* GaAuTe2 [Cmmm], ordering with P4/mmm symmetry, 67% of pairs unlike: GGA-PBE (remark: doubtful) E − E(P4/nmm ordering) -3.150 meV per atom
* WTi [Cmmm], uniaxial strain ε = +1.5% along [010]: GGA-PBEsol atomic volume 16 Å³/atom
* ZnSrAsF [P4/nmm], in the SrZnPF lattice: GGA-PBEsol (remark: doubtful) ε(0) 16
* ScAl3O6 [R3], +3.6% uniaxial strain along [0001]: GGA-PBEsol unit cell dimension a 4.885 Å, unit-cell parameter c 13.70 Å, crystal density 3.905 g/cm3, ⟨dNN⟩ 1.894 Å, minimum first-shell distance around Al 1.869 Å, longest Al–X distance (X = first-shell neighbor) 2.041 Å
* CaMn2SbBi [P3m1], uniaxial strain ε = +0.8% along [11-20]: DFT-LDA net magnetization 0.0 μ_B/atom
* CrCoNaO4 [Pmmn]: PBE+U atomic volume 11 Å³/atom
* Al4TeSe2S [P3m1]: PBE+D3(BJ) reciprocal of the direction-averaged inverse hole effective mass 0.311 m_0
* cubic cobalt diselenide: r2SCAN meta-GGA atomic volume 16 Å³/atom; vs observed: volume 16.76 Å³/atom (diffraction)
* Cd4HfSnO8 [P2/m], +0.5% biaxial strain in the (010) plane: GGA-PBE electron effective mass 0.17 m_0
* Ca2FeNbO6 [P4/mmm]: GGA-PBE net magnetization 0.2 μ_B/atom
* W3Fe5 [Im-3m]: GGA-PBE (remark: doubtful) crystal density 13.14 g/cm3
* Co3O4 [Fd-3m], +1.6% biaxial strain in the (111) plane: PET-OMat-S (machine-learned potential) atomic volume 10 Å³/atom; vs observed: unstrained Co3O4 (Fd-3m): volume 9.43 Å³/atom (301 K, diffraction)